Calculated properties

With rVV10, we obtain for Pb3SnSe3Te (Pm, monoclinic) an enthalpy of formation of -0.49 eV per atom.
With r2SCAN, we obtain for Sn3Na (Pm-3m, cubic) ([001] axis strained uniaxially by +1.2%) (remark: doubtful) an average band velocity magnitude at EF of 7.370 10⁵ m/s.
Calculations on NiCoTi2Si2 (P2_1/m, monoclinic) with PET-OMat-S (machine-learned potential) yield a shear modulus (VRH average) of 87.19 GPa and a Young's modulus (Voigt–Reuss–Hill average) of 223.1 GPa.
Calculations on ZnCd2SSe2 (I-4m2, tetragonal) with PBE yield an enthalpy of formation of -0.66 eV per atom.
Calculations on RuRhCo2Al4 (Pmm2) (+1.6% uniaxial strain along [010]) with PBEsol yield a longest Rh bond length in the first coordination shell of 2.984 Å and a mean lateral strain ε_lat of -0.371 %.
Calculations on inverse Heusler AlCoMn2 ((001) in-plane biaxial strain of +1.6%) with PBEsol (remark: doubtful) yield a magnetization M of 0.50 μB per atom. Experimentally, unstrained AlCoMn2 (inverse Heusler, F-43m) has a saturation moment per atom of 0.5 μB.
With GFN1-xTB (tight binding), we obtain for ordered Sn0.125Ge0.875 (R3m, rhombohedral) ((0001) in-plane biaxial strain of -1.5%) a volume per atom of 24.8 Å^3/atom.
Calculations on NbVTe5 (Amm2, orthorhombic) with PBEsol yield a magnetization M of 0.29 μB per atom.
Calculations on cassiterite (SnO2) ((001) in-plane biaxial strain of +1.6%) with rigid-ion Morse (force field) yield a volume per atom of 12.2 Å^3/atom. As measured, unstrained SnO2 (P42/mnm) has a volume of 11.91 Å³/atom (diffraction).
With r2SCAN, we obtain for tetragonal TiSrO3 (I4/mcm, tetragonal) ([001] axis strained uniaxially by +2%) a minimum optical phonon frequency ω_min at the Γ point (imaginary modes negative) of -190.8 cm-1.
With MACE-MPA-0 (machine-learned potential), we obtain for Ag3LaSi2 (P6/mmm, hexagonal) a minimum optical phonon frequency ω_min at the Γ point (imaginary modes negative) of 51.28 cm-1.
With PBEsol, we obtain for ordered Hf0.2Zr0.8Se2 (R-3m, rhombohedral) (remark: doubtful: it includes the strain energy of another functional's geometry) an enthalpy of formation of -1.02 eV per atom.
Calculations on Ge3C2S2 (P3, trigonal) ((0001) in-plane biaxial strain of +1%) with PBEsol yield a volume per atom of 19.2 Å^3/atom.
Calculations on FeRuBi2O6 (R3, rhombohedral) ((0001) in-plane biaxial strain of -3%) with SevenNet-l3i5 (machine-learned potential) yield a strain energy of 13.89 meV/atom and a mean in-plane normal stress in the tension-positive convention of -5.735 GPa.
Calculations on Al8Se5S3 (Pm) with LDA yield a computed band gap of 1.08 eV.
Calculations on 4H diamond (C) (P6_3/mmc, hexagonal) ([0001] axis strained uniaxially by -0.8%) with B3PW91 yield a computed band gap of 6.61 eV. When unstrained C (phase not stated) is measured, the band gap is 5.4 eV.
Calculations on ordered InSb0.5P0.5 (P-4m2, tetragonal) with PET-OMAD-S (machine-learned potential) yield a volume per atom of 29.7 Å^3/atom.
Calculations on Cd4SSe2Te (P3m1) with PBE yield an enthalpy of formation of -0.57 eV per atom.
With PBEsol, we obtain for Li2NbOsS6 (R-3) (at 4 GPa) an electronic DOS in a window of about ±0.2 eV centered on the Fermi energy of 0.682 states/eV per atom.
With PBEsol, we obtain for ideal beta-cristobalite GeO2 a minimum optical phonon frequency ω_min at the Γ point (imaginary modes negative) of -151.5 cm-1 and an average ε∞ of 2.379. Experimentally, GeO2 (P42/mnm) has an electronic permittivity of 4.4 (along c).
With HSE06@PBE, we obtain for luzonite-type In0.25Ga0.75As a computed smallest direct gap of 0.789 eV. Experimentally, In0.25Ga0.75As (alloy, F-43m) has a band gap of 1.18 eV (film, strained on GaAs, optical measurement).
With rSCAN, we obtain for ordered Sn0.5Ge0.5 (C2/m, monoclinic) ((010) in-plane biaxial strain of +4.5%) an electronic DOS in a window of about ±0.2 eV centered on the Fermi energy of 0.424 states/eV per atom.
With PET-OMat-S (machine-learned potential), we obtain for InAg (P4/mmm, tetragonal) ((001) in-plane biaxial strain of +3.6%) a volume per atom of 21.8 Å^3/atom.
Calculations on LaAlSc2O6 (P-3m1) with r2SCAN yield a volume per atom of 13.1 Å^3/atom.